We ran PBEsol on rhombohedral CMgN2 (space group R-3m) and found that its mean phonon thermal conductivity κ_ph at a temperature of 300 K is 23.59 W/mK, its phonon thermal conductivity perpendicular to the c-axis at room temperature is 22.20 W/mK and its c-axis κ_lat at room temperature is 26.39 W/mK.

Measurements on BiO4V (C2/c) find a thermal conductivity of 1.74 W/(m K) (polycrystal, 96% dense, 295 K, laser flash diffusivity with DSC heat capacity). When zircon-type BiO4V is calculated with r²SCAN, the mean phonon thermal conductivity κ_ph at a temperature of 300 K is 2.234 W/mK, the phonon thermal conductivity perpendicular to the c-axis at room temperature is 1.884 W/mK, the c-axis κ_lat at room temperature is 2.933 W/mK and the κ_l,avg (300 K, no isotope scattering) is 2.235 W/mK.

We ran r²SCAN on tetragonal O4SiZn2 (space group I-42m) (at p = 6 GPa) and found that its mean phonon thermal conductivity κ_ph at a temperature of 300 K is 15.11 W/mK, its phonon thermal conductivity perpendicular to the c-axis at room temperature is 12.74 W/mK, its c-axis κ_lat at room temperature is 19.85 W/mK and its κ_l,avg (300 K, no isotope scattering) is 15.67 W/mK.

We ran PBEsol on trigonal NOSb (space group P32) (remark: doubtful: two programs disagree under PBEsol) and found that its mean phonon thermal conductivity κ_ph at a temperature of 300 K is 1.684 W/mK, its phonon thermal conductivity perpendicular to the c-axis at room temperature is 1.363 W/mK, its c-axis κ_lat at room temperature is 2.326 W/mK and its κ_l,avg (300 K, no isotope scattering) is 1.686 W/mK.

When orthorhombic Al2As5Ga3 (space group Imm2) is calculated with PET-OMat-S (machine-learned potential), the mean phonon thermal conductivity κ_ph at a temperature of 300 K is 25.34 W/mK and the κ_l,avg (300 K, no isotope scattering) is 25.63 W/mK.

We ran PBEsol on Al3InSb4 (space group P-43m) and found that its mean phonon thermal conductivity κ_ph at a temperature of 300 K is 16.63 W/mK and its κ_l,avg (300 K, no isotope scattering) is 16.77 W/mK.

We ran r²SCAN on hexagonal Ga4NP3 (space group P63mc) and found that its mean phonon thermal conductivity κ_ph at a temperature of 300 K is 67.95 W/mK, its phonon thermal conductivity perpendicular to the c-axis at room temperature is 64.14 W/mK, its c-axis κ_lat at room temperature is 75.58 W/mK and its κ_l,avg (300 K, no isotope scattering) is 71.11 W/mK.

When orthorhombic Ge2O8TiZr (space group C222) is calculated with PET-MAD-S 1.6 (machine-learned potential), the mean phonon thermal conductivity κ_ph at a temperature of 300 K is 9.305 W/mK and the κ_l,avg (300 K, no isotope scattering) is 9.393 W/mK.

When orthorhombic CN (space group Pnnm) ((010) in-plane biaxial strain of +1%) is calculated with PET-OMAD-S (machine-learned potential), the mean phonon thermal conductivity κ_ph at a temperature of 300 K is 432.9 W/mK and the κ_l,avg (300 K, no isotope scattering) is 441.6 W/mK.

When cubic FNa3Te (space group Pm-3m) is calculated with r²SCAN, the mean phonon thermal conductivity κ_ph at a temperature of 300 K is 2.017 W/mK and the κ_l,avg (300 K, no isotope scattering) is 2.025 W/mK.

We ran PET-OMAD-S+D3(BJ) (machine-learned potential) on AlSiCN (space group P3m1) (+1.5% biaxial strain in the (11-20) plane) and found that its mean phonon thermal conductivity κ_ph at a temperature of 300 K is 253.4 W/mK, its phonon thermal conductivity perpendicular to the c-axis at room temperature is 284.4 W/mK, its c-axis κ_lat at room temperature is 191.6 W/mK and its κ_l,avg (300 K, no isotope scattering) is 261.4 W/mK.

When orthorhombic Mg3O4Zn (space group Cmmm) ((001) in-plane biaxial strain of +2%) is calculated with PET-MAD-S 1.6 (machine-learned potential), the mean phonon thermal conductivity κ_ph at a temperature of 300 K is 12.07 W/mK and the κ_l,avg (300 K, no isotope scattering) is 12.41 W/mK.